Simulation summary

r2SCAN+rVV10 run on trigonal BaSrPd (space group P3m1, No. 156) finished: cell volume per atom = 41.9 A^3/atom
DFT-r2SCAN run on Gd0.333Y2.667GaO6 (space group Cmc21), random alloy finished: cell volume per atom = 13.3 A^3/atom
DFT-r2SCAN run on SrSi₀.₂₅Ge₀.₇₅O₃ (space group C2/c, No. 15), configurationally random alloy finished: cell volume per atom = 15.7 A^3/atom
DFT-r2SCAN run on cubic Li₂Pt₃B (space group P4₃32, No. 212) finished: cell volume per atom = 13.0 A^3/atom; vs experiment: volume = 12.84 Å³/atom (diffraction)
DFT-r2SCAN run on Zn₀.₉₇₈Ca₀.₀₂₂Se (space group F4̄3m, No. 216), configurationally random alloy finished: cell volume per atom = 23.0 A^3/atom
DFT-r2SCAN run on (Gd₀.₈₇₅Bi₀.₁₂₅)₂Sn₂O₇ (space group Fd3̄m, No. 227), configurationally random alloy finished: cell volume per atom = 13.2 A^3/atom
r2SCAN+rVV10 run on GeSSe (Se content 75%) (space group Pnma, No. 62), configurationally random alloy finished: cell volume per atom = 23.1 A^3/atom
DFT-r2SCAN run on orthorhombic Cu₂In₂O₅ (space group Pna2₁, No. 33) finished: cell volume per atom = 11.9 A^3/atom; vs experiment: volume = 11.85 Å³/atom (diffraction)
DFT-r2SCAN run on Al₀.₅Sc₀.₅F₃ (space group R3̄c, No. 167), configurationally random alloy finished: cell volume per atom = 12.6 A^3/atom
r2SCAN+rVV10 run on triclinic C₇H₉N₂NaO₆ (space group P1̄, No. 2) finished: cell volume per atom = 9.1 A^3/atom
r2SCAN+rVV10 run on CuTe2Cl (space group P21/c) finished: cell volume per atom = 27.2 A^3/atom; vs experiment: volume = 27.39 Å³/atom (diffraction)
DFT-r2SCAN run on chalcopyrite-type ZnGeP₂ finished: cell volume per atom = 19.9 A^3/atom; vs experiment: volume = 20.05 Å³/atom (diffraction)
r2SCAN+rVV10 run on monoclinic ZrNbS₄ (space group P2/m, No. 10) finished: cell volume per atom = 21.5 A^3/atom
r2SCAN+rVV10 run on tetragonal TaTe₄ (space group P4/ncc, No. 130) finished: cell volume per atom = 29.6 A^3/atom; vs experiment: TaTe4 (P4cc): volume = 28.89 Å³/atom (diffraction)
r2SCAN+U run on LaTi₀.₂₅Y₀.₇₅O₃ (space group Pnma, No. 62), configurationally random alloy finished: cell volume per atom = 14.6 A^3/atom
DFT-r2SCAN run on GdAl₀.₇₅Sc₀.₂₅O₃ (space group Pnma, No. 62), configurationally random alloy finished: cell volume per atom = 10.9 A^3/atom
DFT-r2SCAN run on ZrHf (Hf content 50%) (space group P6₃/mmc, No. 194), configurationally random alloy finished: cell volume per atom = 22.9 A^3/atom
r2SCAN+U+rVV10 run on Mg3CoCl8 (space group R-3m) finished: cell volume per atom = 21.8 A^3/atom
DFT-r2SCAN run on Ba2CuF6 (space group Cmce) finished: cell volume per atom = 15.2 A^3/atom; vs experiment: volume = 15.09 Å³/atom (diffraction)
r2SCAN+rVV10 run on monoclinic Ge₄SiS₆ (space group Cc, No. 9) finished: cell volume per atom = 23.7 A^3/atom
r2SCAN+rVV10 run on Pb0.867Ag0.133Se (space group Fm-3m), random alloy finished: cell volume per atom = 27.7 A^3/atom
DFT-r2SCAN run on Pt0.75Sc2.25In (space group Pm-3m), random alloy (remark: The cell didn't keep the structure that is given, since its atoms moved up to 2.8 Å from their sites and it was strained by 13%, so its values are those of a distorted form) finished: cell volume per atom = 21.8 A^3/atom
r2SCAN+U run on Ni₀.₁₂₅Mg₀.₈₇₅TiO₃ (space group R3̄, No. 148), configurationally random alloy finished: cell volume per atom = 10.2 A^3/atom
r2SCAN+rVV10 run on Zn₀.₉₄₃Ge₀.₀₅₇Te (space group F4̄3m, No. 216), configurationally random alloy finished: cell volume per atom = 28.5 A^3/atom